BaIrF6 (R-3): calculated and measured properties

Volume: calculated: hybrid DFT (HSE06) 14.99 Å³/atom; DFT (r2SCAN) 14.31 Å³/atom | expt.: 14.38 Å³/atom (293 K, diffraction)